With PBEsol, we obtain for MgZnSi2Sb3P (#1) (+1.6% uniaxial strain along [001], other dimensions held) a theoretical band gap of 0.6 eV.
With HSE06, we obtain for magnesium scandium oxide (Mg2Sc6O) (#225) a theoretical band gap of 0.0 eV.
With LDA, we obtain for Hg4C4PN7 (#1) a hole mass (harmonic mean over directions) of 0.986 m_e.
In the lab, BN (F-43m) shows a refractive index of 2.12 (cubic). Calculations on BN (#216) with HSE06+BSE yield a refractive index at 589 nm with excitons of 2.242.
With HSE06, we obtain for ZnIn2S2Se2 (#1) (at 8 GPa) (remark: without LO-TO splitting) a top optical phonon of 355 cm⁻¹.
With PBEsol, we obtain for BaHgAsH (#129) an energy of formation of -0.5 eV per atom.
With r2SCAN+SOC, we obtain for AlGa3N2PAs (Cm) an energy of mixing from Ga4N2PAs and Al4N2PAs in the I-42m structure of -3.732 meV/atom.
Calculations on Y2CuZnAs2O2 (#115) (+2.4% biaxial strain in the (110) plane) with r2SCAN yield a volume of 17 Å³ per atom.
With SevenNet-l3i5 (machine-learned potential), we obtain for LaSc2Zn intermetallic (#123) a bulk modulus of 46 GPa.
Calculations on La2Zn3NiAl2 intermetallic (#156) with PBEsol yield a bulk modulus of 74 GPa.
Calculations on MgBeZn2Te4 (P3m1) with PBEsol+U yield a mean electron mass of 0.14 electron masses.
Calculations on PbSi4C5 (#160) with LAK yield a theoretical band gap of 0.6 eV.
With HSE06, we obtain for cadmium zinc selenide (Cd3Zn4Se7) (#160) a theoretical band gap of 1.7 eV.
Calculations on ordered Hg0.75Zn0.25Te (#6) with PBEsol yield an elastic Debye temperature of 148.9 K.
Calculations on TaV3CN (#44) with PET-OMAD-S (machine-learned potential) yield a lowest optical phonon at the zone centre (negative if imaginary) of 121.4 cm⁻¹.
Calculations on InGa3As4 (I-42m) (at 3 GPa) with HSE06 yield a volume of 23 Å³ per atom.
With r2SCAN, we obtain for PbHg2MgTe3S (P1) an energy of formation of -0.5 eV per atom.
Calculations on Pd3In intermetallic (#221) (+2% uniaxial strain along [001], other dimensions held) with LDA yield a lowest optical phonon at the zone centre (negative if imaginary) of 118.7 cm⁻¹.
Calculations on Sc2Co3Ga intermetallic (#166) with HSE03 (remark: without LO-TO splitting) yield a top optical phonon of 361 cm⁻¹.
With HISS, we obtain for SrCoS2O8 (#12) (on the lattice of BaCoS2O8) a net moment of 0.2 μB per atom.
Calculations on Ti2Co2Cu intermetallic (#71) with PBEsol (remark: without LO-TO splitting) yield a top optical phonon of 334 cm⁻¹.
Experimentally, unstrained Ti3C2Ge (P63/mmc) has a resistivity of 26 μΩ cm (295 K). Calculations on 312 MAX phase Ti3C2Ge (+1.6% biaxial strain in the (0001) plane) with PBEsol yield a resistivity at 300 K of 16 μΩ cm.
With HSE06, we obtain for B19 VPt (remark: without LO-TO splitting) a top optical phonon of 253 cm⁻¹.
With HISS, we obtain for FePt5 intermetallic (#65) (remark: without LO-TO splitting) a top optical phonon of 213 cm⁻¹.
With SCAN, we obtain for Cd3Se2Te (#119) a hole mass (harmonic mean over directions) of 0.199 m_e.
Calculations on BaLaAu4 intermetallic (#65) with r2SCAN+D3(BJ)-ATM yield a volume of 26 Å³ per atom.
Calculations on cadmium yttrium carbide (CdY3C) (#221) (on the lattice of MgY3C) with r2SCAN yield a theoretical band gap of 0.0 eV.
With r2SCAN+D3(BJ), we obtain for Sr2ZnO2ClBr (#107) a lowest optical phonon at the zone centre (negative if imaginary) of 85.50 cm⁻¹, a mean electronic relative permittivity of 3.659, a long-wavelength refractive index (mean over directions) of 1.913 and a birefringence (extraordinary less ordinary index) of 0.003.
With CHGNet 0.3.0+D3(BJ) (machine-learned potential), we obtain for Sr2CoZnO2Se2 (#156) (-1.5% uniaxial strain along [11-20], other dimensions held) (remark: not the ground state) an energy relative to the unstrained cell of 1.094 meV/atom and a uniaxial stress, positive in tension of -1.181 GPa.
As measured, Bi2O2Se (I4/mmm) has a volume of 18.49 Å³/atom (diffraction). Calculations on Bi2O2Se (#139) with GAM yield a volume of 20 Å³ per atom.
Experimentally, CuInSe2 (I-42d) has a formation enthalpy of -200 kJ/mol. With LDA, we obtain for copper indium selenide (CuInSe2) (#160) an energy of formation of -0.4 eV per atom.
With MACE-MPA-0+D3(BJ) (machine-learned potential), we obtain for TeO2 (P42/mbc) a highest zone-centre vibration of the computed cell of 777.0 cm⁻¹.